Computed values

## tetragonal Al<sub>3</sub>RhCu<sub>2</sub> (P4/mmm, tetragonal)
PET-OMAD-S (machine-learned potential) results
lowest ω<sub>opt</sub>(Γ) (< 0 if imaginary): 116.5 cm-1

## Li6UO6 (R-3m), +1% uniaxial strain along [1-100]
PBEsol results
mean atomic volume: 11.4 Å³/atom
experimental value: unstrained Li6UO6 (R-3m): volume = 11.35 Å³/atom (diffraction)